Computed values

Y2ZrN3 (P-3m1) by r2SCAN -> bulk elastic modulus 200 GPa
rhombohedral BiFeO₃ by r2SCAN+U -> bulk elastic modulus 112 GPa [experiment: bulk modulus = 100 GPa (powder, synchrotron XRD in a diamond anvil cell at room temperature)]
CdP2 (I4122) by r2SCAN -> bulk elastic modulus 53 GPa
Ge₄Nd₄PbSnZn₁₂ (No. 25) by r2SCAN -> bulk elastic modulus 77 GPa
AlC₃Y₃ (No. 62) by r2SCAN -> bulk elastic modulus 117 GPa
ReAlSi (I4mm) by r2SCAN -> bulk elastic modulus 224 GPa
C₆FeMg₅O₁₈ (No. 147) by r2SCAN -> bulk elastic modulus 119 GPa
O₁₅Sr₅Ta₄ (No. 164) by r2SCAN+rVV10 -> bulk elastic modulus 141 GPa